Bi$_{2}$O$_{9}$W$_{2}$ (space group Pbcn), O$_\text{i}$ by r2SCAN with HSE06 band edges (remark: further charges may be stable) -> full width at half maximum of the emission band at 300 K for hole capture at charge -2 0.64 eV
La$_{2}$O$_{5}$Si (space group C2/c), (001) surface, La-terminated, with O beneath by r²SCAN -> specific surface energy 0.99 J/m^2
Nb0.25Mn0.75NiP (space group Pnma), random alloy by r²SCAN -> cell volume per atom 12.3 Å3/atom
c-In$_{2}$O$_{3}$, (C$_\text{O}$–W$_\text{In}$) defect complex by HSE (remark: C_O(+6) may not be converged; a level of C_O–W_In may be missing) -> binding energy of the complex (E$_{F}$ at midgap, positive if bound) -3.47 eV
α-Ni$_{2}$O$_{4}$Si by r2SCAN+U -> minimum silicon–oxygen bond distance d$_{min}$ 1.62 Å, minimum nickel–oxygen bond distance d$_{min}$ 2.04 Å
PRuS (space group P2$_{1}$/c), (100) surface, S-terminated, with Ru beneath by r²SCAN -> vertical relaxation of surface sulfur (negative towards the centre of the slab) -0.06 Å
Cu2ZrTe3 (space group C2/m), Nb on Zr's site, in the growth that favours it most by r2SCAN+rVV10 with HSE06 band edges -> defect formation energy at the valence band maximum (q = +1) 0.55 eV, defect formation energy at the valence band maximum (q = 0) 0.67 eV, defect formation energy at the valence band maximum (q = -1) 1.27 eV, defect formation energy at the valence band maximum (q = -2) 2.19 eV
double perovskite MoO$_{6}$Sr$_{2}$Zn (space group I4/m), (100) surface, O-terminated, with O beneath by r²SCAN -> vertical relaxation of surface oxygen (negative towards the centre of the slab) -0.19 Å
BaMg$_{2}$O$_{7}$Si$_{2}$ (space group C2/c), (11$\bar{2}$) surface, terminated by Ba (out of BaO), with Ba, O (out of BaO) and 4 O beneath, from the bulk band edges by r²SCAN -> electron affinity (EA) 0.43 eV
B$_{2}$InO$_{6}$Y (space group R$\bar{3}$), (10$\bar{1}$4) surface, O-terminated, with O and YInB$_{2}$O$_{2}$ beneath, from the bulk band edges by r²SCAN -> electron affinity (EA) 2.43 eV
hexagonal perovskite Ba$_{3}$CaO$_{9}$Ru$_{2}$, (10$\bar{1}$0) surface, terminated by half a layer of Ba$_{2}$Ca$_{2}$, with O beneath, from the bulk band edges by HSE -> ionization potential 4.00 eV
BaIn$_{9}$Ir$_{2}$ (space group P6/mmm), (0001) surface, terminated by half a layer of In, with BaIr$_{2}$In$_{3}$ beneath by r²SCAN -> specific surface energy 0.83 J/m^2
Au$_{2}$F$_{8}$Mg (space group P2$_{1}$/c), (010) surface, F-terminated, with AuF$_{2}$ (out of AuF$_{3}$), F (out of AuF$_{3}$) and Mg beneath, from the bulk band edges by r²SCAN -> electron affinity (EA) 6.31 eV
BBaF$_{10}$P (space group P$\bar{6}$2m), (11$\bar{2}$0) surface, terminated by 2 F, with BF$_{2}$ and 2 F beneath, from the bulk band edges by r²SCAN -> electron affinity (EA) 2.68 eV
BaCu2SnS4 (space group P3121), Ho on Cu's site by r2SCAN with HSE06 band edges (remark: further charges may be stable; 4f levels left out) -> E(2+/0) - E$_{VBM}$ 0.92 eV, E$_{CBM}$ - E(2+/0) 0.68 eV, E(0/2-) - E$_{VBM}$ 1.51 eV, E$_{CBM}$ - E(0/2-) 0.09 eV
C54 Si$_{2}$Ti (space group Fddd), vacancy-assisted diffusion of substitutional Zn on Ti sites by r²SCAN -> migration energy along [1 0 $\bar{1}$] 3.77 eV, max. E$_{TS}$ over solute jumps 2.74 eV, upper limit of the migration energy for three-dimensional diffusion 4.07 eV
cubic Rb$_{2}$S, (110) surface, Rb$_{2}$S-terminated, with Rb$_{2}$S beneath, from the bulk band edges by r2SCAN+rVV10 -> ionization potential 3.61 eV
Pd$_{2}$Se$_{2}$Y$_{7}$ (space group Imm2), (010) surface, YSe$_{2}$-terminated, with Y beneath by r²SCAN -> work function φ 3.20 eV
Ba$_{5}$Ga$_{5}$Sn (space group P$\bar{6}$m2), (10$\bar{1}$1) surface, BaGa-terminated, with Ba beneath by r²SCAN -> work function φ 2.25 eV
Ru$_{3}$Sn$_{7}$ (space group Im$\bar{3}$m) by r²SCAN -> computed band gap with SOC 0.00 eV [measured: band gap = 0 eV (metallic, no gap)]
AgIrO$_{8}$S$_{2}$ (space group C2/m), Va$_\text{O}$, 4i site, fractional coordinates 0.29, 0, 0.89, growth regime where this defect forms most readily by r2SCAN with HSE06 band edges (remark: further charges may be stable) -> energy of defect formation with the Fermi level at the gap centre 0.83 eV
CrPS$_{2}$Se$_{2}$ (space group C2/m) by r2SCAN+rVV10 -> computed 1L band gap 0.97 eV, computed monolayer minimum same-spin direct bandgap 1.38 eV
MnS$_{4}$V (space group C2/m) by r2SCAN+rVV10 -> cell volume per atom 17.9 Å3/atom
hexagonal BN, Ge$_\text{B}$ by r2SCAN+rVV10 with HSE06 band edges (remark: The perfect crystal gains by a distortion that a defect or a carrier set off in another calculation, so it is probably unstable at 0 K, and these numbers are for the undistorted form) -> E(1+/0) - E$_{VBM}$ 2.02 eV, E$_{CBM}$ - E(1+/0) 2.85 eV, E(0/1-) - E$_{VBM}$ 2.85 eV, E$_{CBM}$ - E(0/1-) 2.02 eV